Calculated properties

Crystal  Symmetry  System  Functional  Remark  Result  measured
Hf2TiSiO8  I-4m2, #119  (001) biaxial strain, ε = +2%  mBJ  -  calculated minimum vertical band gap 4.987 eV  -
HfNBr  -  2D sheet, strained +2% along both in-plane axes  PBE0@PBE  -  electron affinity χ 3.48 eV  -
NiAl6  I4/mmm, #139  -  LDA (VWN)  -  mean density of states in a window of roughly ±0.2 eV centred on EF 0.371 states/eV per atom  -
Cu2NiSn  F-43m, #216  -  DFT-r2SCAN  -  mean density of states in a window of roughly ±0.2 eV centred on EF 0.356 states/eV per atom; Fermi-surface average of vF 9.074 10⁵ m/s  -
InAlSb2  Cm, #8  -  AM05  doubtful  Fermi-surface average of vF 8.999 10⁵ m/s  -
K2SeBr6  Fm-3m, #225  -  DFT-PBE  -  electron effective mass m* 0.36 m_e  -
In2PSb  R3m, #160  P = 8 GPa  DFT (LDA)  -  mean density of states in a window of roughly ±0.2 eV centred on EF 0.041 states/eV per atom  -
GeHgSTe  P4/mmm, #123  -  MACE-MPA-0 (machine-learned potential)  -  average volume per atom 25.2 Å^3/atom  -
wurtzite InAs  P63mc, #186  (0001) biaxial strain, ε = -4.5%  GFN1-xTB (tight binding)  -  average volume per atom 26.7 Å^3/atom  unstrained InAs (F-43m): volume 27.79 Å³/atom (diffraction)
Sn3SO6  Cmcm, #63  with the lattice vectors of Pb3SO6  rev-vdW-DF2  doubtful  mh* (harmonic average over directions) 4.159 m_e  -
VS2  -  2D sheet, uniaxially strained in-plane by +0.75%, normal to a shortest lattice vector  DFT (LDA)  -  lowest q = 0 optical phonon frequency ν_opt (minus sign if imaginary) 250.9 cm^-1  -
Al2PAs  R3m, #160  -  PW91  -  electron effective mass m* 0.33 m_e  -